crystal	symmetry	case	observed	method	volume [Å³ per atom]
ilmenite-type NaNbO3	R-3	-	volume 12.83 Å³/atom (diffraction)	PBEsol	13
cubic SiGe7	P-43m, no. 215	biaxially strained by +0.8% in the (111) plane	-	PBEsol	23